{"formula": "Ba₃SiO", "sg": "Imma, no. 74", "case": "H-on-O substitution (HO), 1 out of 6", "xc": "r2SCAN+D3(BJ)", "computed widest gap near the Fermi level [eV]": 0.256, "computed gap between filled and empty levels [eV]": 0.000, "measured": "undoped Ba3SiO (orthorhombic inverse perovskite, Pnma): band gap = 0.62 eV (ceramic, 300 K, diffuse reflectance)"}
{"formula": "C2HO2", "sg": "P21/m", "xc": "LDA", "computed widest gap near the Fermi level [eV]": 2.614, "computed gap between filled and empty levels [eV]": 2.614}
{"formula": "Hf2Zr2TiSe10", "sg": "P3m1", "xc": "MS1", "computed widest gap near the Fermi level [eV]": 0.363, "computed gap between filled and empty levels [eV]": 0.363}
{"formula": "CaMn₂SnO₆", "sg": "R3, no. 146", "case": "In-on-Sn substitution (InSn), 1 out of 4", "xc": "TPSSh", "computed widest gap near the Fermi level [eV]": 0.591, "computed gap between filled and empty levels [eV]": 0.000, "net spin moment of the cell [μB]": 31, "largest spin moment on one atom [μB]": 4.084}
{"formula": "InSbSe₃", "case": "neutral antisite Sb on the In sublattice (SbIn) in a sheet, 35-atom simulation cell", "xc": "GGA-PBEsol", "computed widest gap near the Fermi level [eV]": 0.728, "computed gap between filled and empty levels [eV]": 0.728}
{"formula": "AsSe₂", "sg": "C2/m, no. 12", "case": "S-on-Se substitution (SSe) (site 3 of 4), 1 out of 24", "xc": "HSE06+D3(BJ)", "computed widest gap near the Fermi level [eV]": 1.095, "computed gap between filled and empty levels [eV]": 1.095}
{"formula": "ZnO2", "sg": "Pa-3", "case": "Mg substituting for Zn, 6.25% Mg", "xc": "HSE06", "computed widest gap near the Fermi level [eV]": 4.581, "computed gap between filled and empty levels [eV]": 4.581, "measured": "ZnO2 (Pa-3): band gap = 4.5 eV (nanostructure, optical measurement)"}
{"formula": "CaTlI3", "case": "Cd substituting for Tl in a sheet, 1 in 6", "xc": "HSE06", "computed widest gap near the Fermi level [eV]": 1.703, "computed gap between filled and empty levels [eV]": 1.277, "net spin moment of the cell [μB]": 1, "largest spin moment on one atom [μB]": 0.433}
{"formula": "Mg₃V₂O₈ (magnesium orthovanadate)", "sg": "Cmce, no. 64", "case": "Ir-on-vanadium substitution (Ir(V)), 1 out of 4", "xc": "SCAN0", "computed widest gap near the Fermi level [eV]": 3.832, "computed gap between filled and empty levels [eV]": 3.832, "measured": "undoped Mg3V2O8 (Cmce): optical gap = 3.85 eV (fundamental absorption boundary, optical absorption)"}
{"formula": "SnSi₃", "sg": "Pmmn, no. 59", "case": "neutral antisite Si on the Sn sublattice (SiSn), 32-atom simulation cell", "xc": "GAM", "computed widest gap near the Fermi level [eV]": 0.701, "computed gap between filled and empty levels [eV]": 0.701}
{"formula": "InGa5P6", "sg": "Pmm2", "case": "neutral P-on-Ga antisite (site 3 of 3), 24-atom cell", "xc": "HSE06", "computed widest gap near the Fermi level [eV]": 0.354, "computed gap between filled and empty levels [eV]": 0.144, "net spin moment of the cell [μB]": 0.000, "largest spin moment on one atom [μB]": 0.000}
{"formula": "tetragonal perovskite lead(II) titanate", "case": "Ga-on-Pb substitution (GaPb), dopant: Ga, 16.7%", "xc": "HSE06", "remark": "doubtful", "computed widest gap near the Fermi level [eV]": 1.625}
{"formula": "BaTi₂AlO₆", "sg": "Cm, no. 8", "xc": "HSE12", "remark": "doubtful", "computed widest gap near the Fermi level [eV]": 2.404}
{"formula": "Sn₆SiO₈", "sg": "I4̄m2, no. 119", "xc": "HSE06", "computed widest gap near the Fermi level [eV]": 2.190, "computed gap between filled and empty levels [eV]": 2.190}
{"formula": "Ge₂TeS₂", "sg": "Cc, no. 9", "case": "neutral antisite S on the Te sublattice (STe), 30-atom simulation cell", "xc": "GGA-PBEsol", "computed widest gap near the Fermi level [eV]": 1.090, "computed gap between filled and empty levels [eV]": 1.090}
{"formula": "Cd₂GeSe₄", "sg": "I4̄, no. 82", "case": "P-on-Se substitution (PSe), 1 out of 20", "xc": "HSE12", "computed widest gap near the Fermi level [eV]": 1.779, "computed gap between filled and empty levels [eV]": 1.779, "net spin moment of the cell [μB]": 1, "largest spin moment on one atom [μB]": 0.467}
{"formula": "RbSiH₃ (silyl rubidium)", "sg": "P2₁/m, no. 11", "case": "neutral vacant H site (VH) (site 2 of 2), 30-atom simulation cell", "xc": "HSE06", "computed widest gap near the Fermi level [eV]": 1.141, "computed gap between filled and empty levels [eV]": 1.141, "net spin moment of the cell [μB]": 1, "largest spin moment on one atom [μB]": 0.058}
{"formula": "LiScTl₂F₆", "sg": "Fm3̄m, no. 225", "case": "Cl-on-F substitution (ClF), 1 out of 18", "xc": "DD-r2SCANH", "computed widest gap near the Fermi level [eV]": 6.578, "computed gap between filled and empty levels [eV]": 6.578}
{"formula": "In₂AlP₃", "sg": "C222, no. 21", "case": "neutral vacant P site (VP) (next to 1 Al and 3 In), 24-atom simulation cell", "xc": "DD-r2SCANH", "remark": "doubtful", "computed widest gap near the Fermi level [eV]": 0.689, "net spin moment of the cell [μB]": 0.250, "largest spin moment on one atom [μB]": 0.031}
{"formula": "orthorhombic CZSiS", "case": "Ca-on-Cu substitution (CaCu), 1 out of 8", "xc": "HSE06", "computed widest gap near the Fermi level [eV]": 2.265, "computed gap between filled and empty levels [eV]": 0.000, "measured": "undoped Cu2ZnSiS4 (orthorhombic, wurtzite-derived, Pmn21): band gap = 3.04 eV"}
{"formula": "ZrTiGe₄O₁₂", "sg": "C2, no. 5", "case": "neutral vacant O site (VO) (site 2 of 6), 36-atom simulation cell", "xc": "r2SCAN0", "computed widest gap near the Fermi level [eV]": 4.447, "computed gap between filled and empty levels [eV]": 4.447}
{"formula": "Pb₃TiSn₂O₉", "sg": "P3m1, no. 156", "case": "In-on-Pb substitution (InPb) (site 3 of 3), 1 out of 6", "xc": "HSEsol", "remark": "doubtful: the moment doesn't fit the electron count, so bands are partly filled on this k-mesh", "computed widest gap near the Fermi level [eV]": 0.606, "computed gap between filled and empty levels [eV]": 0.000, "net spin moment of the cell [μB]": 0.778, "largest spin moment on one atom [μB]": 0.381}
{"formula": "MnAlSi", "sg": "Pnma, no. 62", "xc": "HSE12", "computed widest gap near the Fermi level [eV]": 2.415, "computed gap between filled and empty levels [eV]": 2.415}
{"formula": "Mg₃Cd₃S₂Se₄", "sg": "P3m1, no. 156", "case": "Cl-on-S substitution (ClS) (next to 4 Mg), 1 out of 8", "xc": "HSE06", "computed widest gap near the Fermi level [eV]": 1.777, "computed gap between filled and empty levels [eV]": 0.000}